Calculated properties

The neutral V_Zr defect in Hf₃ZrO₈ (No. 115) (48-atom supercell, referenced to the pure elements) was studied in PET-OMat-S (machine-learned potential), where its formation energy equals 15.91 eV. Within AM05, a (112̄0)-oriented CdZnS₂ surface (No. 156) (film thickness 4.0 Å) (remark: doubtful: it includes the strain energy of another functional's geometry) is found to have a surface energy of 0.31 J/m². Within DFT (PBE), the (100) surface of Rh3Ni2 (C2/m) (7.5 Å film) is found to have a surface energy of 2.12 J/m². Within PET-OMat-S (machine-learned potential), a (0 1 0)-oriented FeCu₄Al₅ surface (No. 12) (film thickness 6.0 Å) is found to have a surface energy of 1.40 J/m². The neutral Si_Hf defect (site 1 of 2) in Hf₂GeSiO₈ (No. 82) (24-atom supercell, referenced to the pure elements) was studied in DFT (PBEsol) (remark: doubtful), where its formation energy equals 5.75 eV. Cu substituting for Ni (site 1 of 4) in Fe2PtNi9 (P4/mmm) (11.1% Cu) was studied in TPSS, where its density of states within about 0.4 eV of the Fermi level equals 0.994 states/eV per atom, its spin polarisation near the Fermi level equals -51.15 %, its net spin moment of the cell equals 10.32 μB and its largest spin moment on one atom equals 2.848 μB. Within GLLB-SC, a sheet of CdSnCl4 is found to have a calculated band gap of 4.67 eV. The (111) surface of fluorite-type PtSn2 (Fm-3m) (7.6 Å film) was studied in DFT (PBE), where its mean distance to the nearest neighbour equals 2.805 Å, its distance between the film's outermost nuclei equals 5.663 Å and its shortest distance between two atoms equals 2.766 Å. Within DFT (PBE), the In_Pt defect in CdPtF₆ (No. 148) (1/4 substitution) is found to have a lattice constant a of 5.395 Å, a lattice constant c of 14.80 Å, a mean distance from the doped site to its 6 nearest neighbours of 2.098 Å and a change in volume per atom of 4.416 %. A two-dimensional crystal of Bi₃SbTe₆ (No. 8) (N = 2 layers) was studied in HSE06 hybrid DFT, where its electron affinity equals 4.30 eV. Within DFT (PBE), a (0 1 0)-oriented HfTiSi₂ surface (No. 11) (film thickness 5.6 Å) is found to have a density of states within about 0.2 eV of the Fermi level of 0.515 states/eV per atom. Within DFT (PBE), the neutral V_Al defect (site 1 of 3) in TiAl₃O₆ (No. 146) (calculated in a cell of 40 atoms) is found to have a net spin moment of the cell of 1 μB and a largest spin moment on one atom of 0.283 μB. Within DFT (PBE), Ga substituting for Hf in GeHfO4 (F-43m) (1 in 4) (remark: doubtful: it includes the strain energy of another functional's geometry) is found to have a substitution energy of 7.39 eV. a (1 0 0)-oriented Ti₂SiGe surface (No. 12) (film thickness 8.7 Å) was studied in DFT-LDA, where its density of states within about 0.2 eV of the Fermi level equals 0.753 states/eV per atom. A neutral Sn vacancy in a sheet of SnSe2 (under +0.5% of biaxial strain in its plane, 36-atom cell, Se-rich) was studied in DFT (PBEsol) (remark: doubtful: it includes the strain energy of another functional's geometry), where its formation energy equals 2.33 eV. Within r2SCAN+D3(BJ), a (1 1 0)-oriented Sc₂Ta₂GaAs surface (No. 22) (film thickness 4.5 Å) is found to have a calculated band gap of 0.00 eV. Within DFT (PBE), the (11-20) surface of NaCuCl2 (P3m1) (4.1 Å film) is found to have an electron affinity of 2.44 eV. Ga₂AlNP₂ (No. 44) was studied in PET-OMat-S (machine-learned potential), where its elastic Debye temperature equals 503.7 K. The Ga_Si defect in α-quartz SiO₂ (No. 152) (1/9 substitution) was studied in DFT (PBEsol), where its substitution energy equals 5.76 eV. Within RPBE, a sheet of Hf4PtS8TeSe is found to have an electron affinity of 4.92 eV. Within LAK, NaBiSeTe (R3m) is found to have a calculated band gap of 1.71 eV. Within DFT (PBE), a (101̄0)-oriented hexagonal close-packed Ru surface (film thickness 9.3 Å) is found to have a work function of 4.77 eV. In the lab, it shows a work function of 4.6 eV (single crystal, (10-10) face, recommended from several methods). La3TeS2 (I4/mmm) was studied in PET-OMAD-S (machine-learned potential) (remark: doubtful: the cell and its end members may not have kept one structure), where its energy of mixing from LaTe and LaS in the Fm-3m structure equals 76.80 meV/atom. Within r2SCAN+D3(BJ), a two-dimensional crystal of HfTaTe₄ (No. 10) (N = 4 layers) is found to have a density of states within about 0.2 eV of the Fermi level of 0.470 states/eV per atom. Within DFT (PBE), a (0 0 1)-oriented B20-type RhGe surface (film thickness 9.7 Å) is found to have a density of states within about 0.2 eV of the Fermi level of 0.552 states/eV per atom. Within HSE06 hybrid DFT, Sr₃TiMoO₈ (No. 160) is found to have a calculated band gap of 4.07 eV. Within DFT (PBEsol), ZnO (No. 216) is found to have a volume of 11.8 Å³ per atom. Experimentally, ZnO (P63mc) has a volume of 11.80 Å³/atom (diffraction). Within r2SCAN meta-GGA, a (112̄0)-oriented BaCeO₂F₂ surface (No. 160) (film thickness 4.1 Å) is found to have an electron affinity of 3.00 eV. Within PET-OMAD-S (machine-learned potential), the neutral V_Al defect (site 2 of 4) in Nb₃Al₅ (No. 47) (supercell size: 32 atoms, chemical potential limit: Nb-rich) is found to have a formation energy of 1.14 eV. A two-dimensional crystal of Pt₂SSe₃ (No. 6) (1 monolayer) was studied in r2SCAN+D3(BJ), where its mean distance to the nearest neighbour equals 2.451 Å, its height between the outermost atoms equals 2.723 Å, its lattice constant a equals 3.645 Å and its lattice constant b equals 6.313 Å. Within DFT-LDA, Er substituting for Y in YB6 (Pm-3m) (12.5% Er) is found to have a density of states within about 0.4 eV of the Fermi level of 0.237 states/eV per atom, a spin polarisation near the Fermi level of -51.13 %, a net spin moment of the cell of 2.296 μB and a largest spin moment on one atom of 2.265 μB. Within DFT (PBE), the neutral Bi_Ga defect in zinc-blende GaBi (calculated in a cell of 32 atoms) is found to have a density of states within about 0.4 eV of the Fermi level of 0.190 states/eV per atom.